CdHg3Mg2O6 in R3, ε_biax = +1% in the (0001) plane; HSE06+D3(BJ); calculated band-gap energy 0.70 eV
Li2GeO3 in Cmc21; HSE06@PBE; calculated band-gap energy 5.37 eV; vs lab value: optical gap = 6.0 eV
CoCu in P6_3/mmc; DFT (PBEsol); calculated band-gap energy 0.00 eV
Al3O6Sc in P-3m1, ε_biax = -3% in the (0001) plane; GW (G₀W₀@PBE); calculated band-gap energy 6.79 eV